Calculated properties

SnGeS2 [P6_3mc, no. 186] by r²SCAN+rVV10 -> formation energy -0.33 eV per atom
GeSiH2F6 [R3m, no. 160] by rev-vdW-DF2 -> formation energy -2.12 eV per atom
rubidium silver phosphide (Rb3Ag3P2) [R-3m, no. 166] by DFT (r2SCAN) -> formation energy -0.40 eV per atom
yttrium trifluoride [P6_3cm, no. 185] by r²SCAN0 -> formation energy -4.58 eV per atom [expt.: YF3 (Pnma): formation enthalpy = -1718.8 kJ/mol (298 K)]
calcium manganese oxide (CaMn2O5) [Cmcm, no. 63] by r²SCAN+U -> formation energy -2.24 eV per atom
Li11Sm2Rh3 intermetallic [P4/mmm, no. 123] by DFT (r2SCAN) -> formation energy -0.20 eV per atom
CsAgHfF6 [P4/nmm] by DFT (r2SCAN) -> formation energy -3.23 eV per atom
ruthenium vanadium oxide (RuVO4) [Cm, no. 8] by DFT (r2SCAN) -> formation energy -1.91 eV per atom
LuBi(PO4)2 [I-4m2, no. 119] by r²SCAN+rVV10 -> formation energy -2.70 eV per atom
SiAs2 [P3m1] by r²SCAN+rVV10 -> formation energy 0.01 eV per atom [expt.: SiAs2 (Pbam): formation enthalpy = -11.1 kJ/mol (298 K, direct synthesis drop calorimetry)]
Gd2Ir3Pt intermetallic [R-3m, no. 166] by DFT (r2SCAN) -> formation energy -0.89 eV per atom
Ac2V2O3Te2 [I4/mmm] by DFT (r2SCAN) -> formation energy -2.41 eV per atom
indium zirconium fluoride (InZrF7) [P2_1, no. 4] by DFT (PBE) -> formation energy -3.15 eV per atom
Ba4P2S [I-42d] by r²SCAN+rVV10 -> formation energy -1.63 eV per atom
rubidium thallium sulfide (Rb2Tl8S5) [I422, no. 97] by r²SCAN+rVV10 -> formation energy -0.58 eV per atom
protactinium technetium phosphide (PaTcP) [P6_3/mmc, no. 194] by DFT (PBEsol) -> formation energy -0.81 eV per atom